Simulation summary

Compound  Symmetry  Case  Functional  Result  lab value
cubic hafnium disulfide  No. 227  +1% biaxial strain in the (111) plane  DFT (PBE)  volume 23.7 Å³/atom  -
B20 manganese monosilicide  -  -2.4% biaxial strain in the (001) plane  MACE-MPA-0 (machine-learned potential)  volume 11.3 Å³/atom  unstrained MnSi (P213): volume = 11.82 Å³/atom (diffraction)
orthorhombic GeO₃Si  No. 38  -  DFT (PBE)  computed band gap 2.78 eV  -
trigonal ordered Mg₀.₂₅Zn₀.₇₅O  No. 156  -1.2% biaxial strain in the (0001) plane  rigid-ion Morse (force field)  energy relative to the unstrained cell 1.874 meV/atom; mean in-plane stress, positive in tension -2.208 GPa  -
tetragonal AgO₄Y₂  No. 139  -  MACE-MPA-0 (machine-learned potential)  elastic constant C44 8.71 GPa  -
monoclinic Ge₂HfO₈Zr  No. 6  -  DFT (PBEsol)  volume 11.3 Å³/atom  -
tetragonal Al₃Ru₃Ti₂  No. 115  +1.6% biaxial strain in the (100) plane, other dimensions held  r2SCAN meta-GGA  density of states within about 0.2 eV of the Fermi level 0.466 states/eV per atom  -
hexagonal ordered Hf₀.₅Zr₀.₅N  No. 187  on the lattice of HfTiN2  DFT (PBE)  density of states within about 0.2 eV of the Fermi level 0.243 states/eV per atom; mean Fermi velocity 6.642 10⁵ m/s  -